Calculated properties

At the HSE06 level, KPaO3 (space group Pm-3m, No. 221) shows a calculated VBM–CBM gap of 5.02 eV.

According to r2SCAN+rVV10, Ca4O3(OH)2 (space group P-3m1) has a calculated VBM–CBM gap of 4.62 eV.

According to r2SCAN, Lu2ScNi2 (space group R-3, No. 148) has a calculated VBM–CBM gap of 0.00 eV.

According to r2SCAN, SrAl6 (space group P42/mnm) has a calculated VBM–CBM gap of 0.00 eV.

At the r2SCAN+D4 level, NbO2I (space group P21/m) shows a calculated VBM–CBM gap of 1.14 eV.

At the PBE level, Ca2Ir2Ge (space group Immm, No. 71) shows a calculated VBM–CBM gap of 0.00 eV.

At the HSE06 level, RbPbBr3 (space group Pnma, No. 62) shows a calculated VBM–CBM gap of 3.61 eV.

According to PBEsol, W2Os2Pt (space group Cmcm, No. 63) has a calculated VBM–CBM gap of 0.00 eV.

At the HSE06 level, TlBiO2(NO3)2 (space group P-1, No. 2) shows a calculated VBM–CBM gap of 2.91 eV.

At the HSE06 level, PbHfO3 (space group I4/m, No. 87) shows a calculated VBM–CBM gap of 3.42 eV. Experimentally, PbHfO3 (perovskite, Pbam) has a band gap of 3.4 eV (optical measurement).

At the HSE06 level, Na4TiO4 (space group P-1, No. 2) shows a calculated VBM–CBM gap of 4.95 eV.

According to r2SCAN, Mn3Fe6Ga3Ge2 (space group Pmmm, No. 47) has a calculated VBM–CBM gap of 0.00 eV.

At the r2SCAN level, AcGaGe (space group I-4m2, No. 119) shows a calculated VBM–CBM gap of 0.00 eV.

According to r2SCAN+rVV10, scheelite-type SrZnF4 has a calculated VBM–CBM gap of 5.90 eV.

According to r2SCAN, In2Re3Se6 (space group C2/c, No. 15) has a calculated VBM–CBM gap of 0.96 eV.

At the HSE06 level, Ba2TeI3 (space group P-1) shows a calculated VBM–CBM gap of 2.52 eV.

According to HSE06, ZnGaPS (space group R3m) has a calculated VBM–CBM gap of 2.78 eV.

At the PBEsol level, Tb2Ni3Be3 (space group Amm2, No. 38) (remark: 4f levels left out) shows a calculated VBM–CBM gap of 0.00 eV.

At the r2SCAN level, NaHf4Ru3Au2 (space group P4/mmm, No. 123) shows a calculated VBM–CBM gap of 0.00 eV.

At the r2SCAN+rVV10 level, GdSBr (space group R-3m, No. 166) shows a calculated VBM–CBM gap of 2.83 eV.

At the GW (G0W0 from HSE06) level, BaBe3O4 (space group P-62c) (start: HSE06) shows a calculated VBM–CBM gap of 7.17 eV.

At the r2SCAN level, MgIrSn (space group P4/nmm, No. 129) shows a calculated VBM–CBM gap of 0.00 eV.

According to r2SCAN, ScCuSn (space group P63mc) has a calculated VBM–CBM gap of 0.00 eV.

According to PBE, Ti2Rh (space group I4/mmm, No. 139) has a calculated VBM–CBM gap of 0.00 eV. As measured, Ti2Rh (phase not stated) has a band gap of 0 eV (a metal, no gap).

According to r2SCAN+rVV10, BaCuAu (space group P6_3/mmc, No. 194) has a calculated VBM–CBM gap of 0.00 eV.

According to r2SCAN+rVV10, SrThSb (space group P4/nmm, No. 129) has a calculated VBM–CBM gap of 0.00 eV.

At the evGW0 level, Li3OBr antiperovskite shows a calculated VBM–CBM gap of 7.41 eV.

At the PBE level, HfTa (space group Pm-3m, No. 221) shows a calculated VBM–CBM gap of 0.00 eV.

At the HSE06+D3 level, Tl8Si3Te3Se7 (space group P1, No. 1) shows a calculated VBM–CBM gap of 1.35 eV.

According to DD-r2SCANH with spin-orbit coupling, Cs2Mg2(SO4)3 (space group P2_13, No. 198) has a calculated VBM–CBM gap of 10.52 eV.

At the HSE06 level, CsI (space group Fm-3m) shows a calculated VBM–CBM gap of 4.98 eV. In the lab, CsI (phase not stated) shows a band gap of 6.2 eV (Tl-activated, approximate).

At the r2SCAN level, GdHoAl6 (space group P-6m2) (remark: 4f levels left out) shows a calculated VBM–CBM gap of 0.00 eV.